Simulation summary

* Ag10InSn (C2/m), -3% biaxial strain in the (001) plane: PBEsol mean biaxial stress (tension positive) -2.278 GPa
* CrSi2 (No. 70), +3% equibiaxial strain in (001): HSE06 (remark: without LO-TO splitting) highest-frequency Γ mode without LO–TO splitting 526 cm^-1; vs observed: CrSi2 (P6222): highest zone-centre phonon = 456 cm⁻¹ (the highest Raman-active mode, at 295 K, by Raman spectroscopy, on a single crystal)
* AgCuZnPbTe4 (I-4): r2SCAN (remark: without LO-TO splitting) highest-frequency Γ mode without LO–TO splitting 180 cm^-1
* Na4BeAs2 (R-3m): r2SCAN (remark: doubtful) static dielectric constant 8.9
* wurtzite GaN (P63mc), +1.2% uniaxial strain along [11-20]: PBEsol strain energy 1.401 meV/atom, uniaxial stress (tension positive) 3.355 GPa
* AlO4Ta (No. 216): r2SCAN computed energy band gap 5.53 eV
* Ag2SeSnTe2 (No. 36): LDA (remark: doubtful: it includes the strain energy of another functional's geometry) ΔHf -0.06 eV atom⁻¹
* CsI6Li4Rb (No. 12): PBEsol+D3(BJ) (remark: doubtful: it includes the strain energy of another functional's geometry) ΔHf -1.61 eV atom⁻¹
* WTaTe4 (R3m): rVV10 density of states within about 0.2 eV of the Fermi energy 0.543 states/eV per atom
* RbBrF2 (R-3m): HISS average volume per atom 27.4 Å³/atom
* Hf2TiSe3Te3 (P3m1), at 1.5 GPa: r2SCAN+D3(BJ) a 3.752 Å, cell parameter along the c axis 18.96 Å, theoretical density 7.360 g/cm³, average nearest-neighbour interatomic distance 2.710 Å, smallest first-neighbour distance of hafnium 2.640 Å, distance from Hf to its farthest first-shell neighbor 2.858 Å
* Al3Rh (No. 63): rMS-RPBEl density of states within about 0.2 eV of the Fermi energy 0.361 states/eV per atom
* PRbSn (No. 160): r2SCAN computed min. direct gap 1.012 eV
* Pt2S5SeZr (No. 156): rVV10 elastic stiffness c33 39.63 GPa, elastic stiffness c44 19.33 GPa, Poisson's ratio (Hill) 0.229
* AlNb4W3 (No. 47): PBEsol (remark: without LO-TO splitting) highest-frequency Γ mode without LO–TO splitting 347 cm^-1
* zinc-blende ZnSe (F-43m), -2% biaxial strain in the (110) plane: LDA strain energy 7.731 meV/atom, mean biaxial stress (tension positive) -2.702 GPa
* ordered Zr0.75Ti0.25Se2 (No. 166): HISS+SOC computed min. direct gap 0.708 eV
* CdMg3S3Te (No. 160), +0.5% axial strain in the [11-20] direction: PBEsol static dielectric constant 8.0
* PdPtSb2 (No. 164): AM05 average volume per atom 20.3 Å³/atom
* MgZrIrAl (F-43m): TM average volume per atom 16.4 Å³/atom
* SrMg2Bi2 (I4/mmm), -1% biaxial strain in the (001) plane: MN12-SX computed min. direct gap 1.051 eV
* AsF6K (No. 148): PBEsol bulk modulus K 3 GPa
* Co3CuPt2 (No. 10): BLYP+SOC net spin moment 0.93 μB per atom
* F2SeSr2 (No. 139): r2SCAN+SOC computed min. direct gap 3.595 eV